DFT results

vdW-DF2 gives Zn3S2Se (Cm) a volume of 23.4 Å^3/atom.
MACE-MPA-0 (machine-learned potential) predicts that C4CaZr (No. 2) (+1.2% biaxial strain in the (001) plane) has a volume of 13.2 Å^3/atom.
PBEsol gives Ge2SiZr (No. 115) a volume of 24.4 Å^3/atom.
LDA predicts that CoGe2Ni (No. 26) (+0.5% uniaxial strain along [010]) has a volume of 12.6 Å^3/atom.
PBE predicts that YIn3N4 (Cmmm) (+1.5% biaxial strain in the (100) plane) has a volume of 13.8 Å^3/atom.
PBE predicts that Cs2SnI6 (cesium hexaiodostannate) (No. 225) (+1% uniaxial strain along [111]) has a volume of 48.8 Å^3/atom. In the lab, unstrained Cs2SnI6 (Fm-3m) shows a volume of 43.67 Å³/atom (293 K, diffraction).
PBE+D3(BJ) predicts that Mo2S3Se (No. 164) (+1% biaxial strain in the (0001) plane) has a volume of 18.2 Å^3/atom.
PBEsol gives Co2IrTi (No. 123) (-1% biaxial strain in the (110) plane) a volume of 11.9 Å^3/atom.